PbRh10Sn (C2/m, no. 12), +2% uniaxial strain along [100] | LDA | mean atomic volume: 14.4 Å³/atom
rhombohedral nickel(III) fluoride (R-3c, no. 167) | MACE-MPA-0 (machine-learned potential) | mean atomic volume: 12.4 Å³/atom
Cu8NiPt (P2/m, no. 10) | AM05 | mean atomic volume: 11.7 Å³/atom
AgSbSn (F-43m, no. 216), +1.5% uniaxial strain along [001] | vdW-DF2 | mean atomic volume: 30.6 Å³/atom
BrF4Li (I-4, no. 82) | PET-MAD-S 1.6 (machine-learned potential) (remark: doubtful: it relaxed to a cell whose proportions differ from the given one's by over 8%) | mean atomic volume: 14.8 Å³/atom
CaCu4In (F-43m, no. 216), +1.5% uniaxial strain along [001] | HSE03 | mean atomic volume: 16.2 Å³/atom
potassium azide (KN3) (R-3m, no. 166) | r2SCAN+D3(BJ)-ATM | mean atomic volume: 19.9 Å³/atom; vs expt.: KN3 (I4/mcm): volume = 16.62 Å³/atom (diffraction)
Cu6TaVZn4 (I4/mmm, no. 139) | r²SCAN | mean atomic volume: 12.8 Å³/atom
STi2 (P-3m1, no. 164) | r2SCAN-L | mean atomic volume: 16.2 Å³/atom; vs expt.: STi2 (Pnnm): volume = 14.72 Å³/atom (diffraction)
ordered LiSrP0.5Sb0.5 (P-6m2, no. 187) | HSE06 | mean atomic volume: 25.1 Å³/atom
Al2AuTi (P4/mmm, no. 123) | HSE06 | mean atomic volume: 15.7 Å³/atom
orthorhombic LaScO3 (Pnma), +2.4% uniaxial strain along [010] | PET-MAD-S 1.6 (machine-learned potential) | mean atomic volume: 13.4 Å³/atom; vs expt.: unstrained LaScO3 (Pnma): volume = 13.31 Å³/atom (diffraction)
alpha-Ti (P63/mmc) | GGA-PBEsol | mean atomic volume: 16.6 Å³/atom; vs expt.: volume = 17.66 Å³/atom (diffraction)
Br2ClSi (C2/m, no. 12), at 0.5 GPa | MACE-MPA-0+D3(BJ) (machine-learned potential) | mean atomic volume: 32.3 Å³/atom
Cd5ZnTe2S2Se2 (Cm) | Stillinger-Weber (force field) | mean atomic volume: 27.6 Å³/atom
Sc6AlN7 (Immm), -1.6% biaxial strain in the (001) plane | HSE06 | mean atomic volume: 10.6 Å³/atom
ordered Mg0.8Zn0.2S (I4/m, no. 87) | r2SCAN+D3(BJ) | mean atomic volume: 17.0 Å³/atom
BrClGeY2 (C2/m, no. 12) | LDA | mean atomic volume: 25.6 Å³/atom
Cs2CaI3Cl (Immm) | r²SCAN | mean atomic volume: 46.6 Å³/atom
fergusonite lanthanum orthoniobate | SevenNet-0 (machine-learned potential) (remark: doubtful) | mean atomic volume: 14.5 Å³/atom; vs expt.: volume = 13.85 Å³/atom (diffraction)
ditantalum pentoxide (Ta2O5) (Cmmm, no. 65), at 4.5 GPa | GGA-PBEsol | mean atomic volume: 13.6 Å³/atom; vs expt.: Ta2O5 (Pmmm) at ambient pressure: volume = 12.73 Å³/atom (diffraction)
Cl6GeKTl (F-43m, no. 216) | vdW-DF | mean atomic volume: 27.8 Å³/atom
Cr6O (P-31m, no. 162) | LDA | mean atomic volume: 10.3 Å³/atom
ordered Hg0.8Cd0.2Se0.4Te0.6 (Imm2, no. 44), -0.5% biaxial strain in the (010) plane | PET-OMat-S (machine-learned potential) | mean atomic volume: 34.0 Å³/atom